{"formula": "Pb5Sn2Te7", "sg": "Immm", "case": "Immm configuration, 43% heteroatomic pairs", "xc": "HSE06", "calculated smallest direct gap [eV]": 0.774}
{"formula": "calcium molybdate", "sg": "P4/nbm", "measured": "CaMoO4 (I41/a): band gap 4.76 eV (single crystal, optical absorption edge)", "xc": "LAK", "calculated smallest direct gap [eV]": 3.396}
{"formula": "Ga5AlP4As2", "sg": "Cm", "xc": "HSE06", "calculated smallest direct gap [eV]": 2.196}
{"formula": "Sr4PBiS", "sg": "I4mm", "case": "at 1 gigapascals", "xc": "PBEsol", "calculated smallest direct gap [eV]": 0.554}
{"formula": "Ba2BiBr", "sg": "R-3m", "case": "under biaxial strain of -2% in the (0001) plane", "xc": "TASK", "calculated smallest direct gap [eV]": 2.039}
{"formula": "BaScAlO4", "sg": "Imma", "xc": "PBE0", "calculated smallest direct gap [eV]": 5.399}
{"formula": "1T-PtS2", "sg": "P-3m1", "xc": "M06-SX", "calculated smallest direct gap [eV]": 1.857}
{"formula": "Zn3STe2", "sg": "P3m1", "case": "-0.5% uniaxial strain along [1-100]", "xc": "HSEsol", "calculated smallest direct gap [eV]": 1.075}
{"formula": "Cd3STe2", "sg": "P3m1", "xc": "r2SCAN", "calculated smallest direct gap [eV]": 0.559}
{"formula": "B4P2AsSb", "sg": "P3m1", "xc": "PBEsol+D3", "remark": "doubtful: the gap is so narrow that the bands may be crossed or inverted", "calculated smallest direct gap [eV]": 1.064}
{"formula": "ordered Mo0.75W0.25Te2", "sg": "Imm2", "case": "under biaxial strain of +0.75% in the (010) plane", "xc": "r2SCAN+rVV10", "calculated smallest direct gap [eV]": 0.969}
{"formula": "Na5NpO6", "sg": "C2/m", "case": "under biaxial strain of +0.75% in the (100) plane", "xc": "PBEsol+D3(BJ)+SOC", "calculated smallest direct gap [eV]": 1.080}
{"formula": "C6H11AuCl2S3", "sg": "P212121", "case": "under uniaxial strain of +1% in the [001] direction", "xc": "DD-RSH-CAM", "calculated smallest direct gap [eV]": 6.390}
{"formula": "ordered WS1.5Se0.5", "sg": "R3m", "case": "R3m configuration, 15% heteroatomic pairs", "xc": "HSE06+D3(BJ)", "calculated smallest direct gap [eV]": 1.416}
{"formula": "C22H12S2", "sg": "P21", "case": "shear strain of +4.5% between the [010] and [100] directions", "xc": "HSE06+D3(BJ)", "remark": "doubtful: the cells may differ in a second way, such as a distortion that only some of them made, so their differences needn't come from the stated change", "calculated smallest direct gap [eV]": 2.013, "hole effective mass (harmonic mean over directions) [m0]": 1.510}
{"formula": "C2H6Se6", "sg": "P21/c", "xc": "PBEsol+D3(BJ)", "calculated smallest direct gap [eV]": 0.522}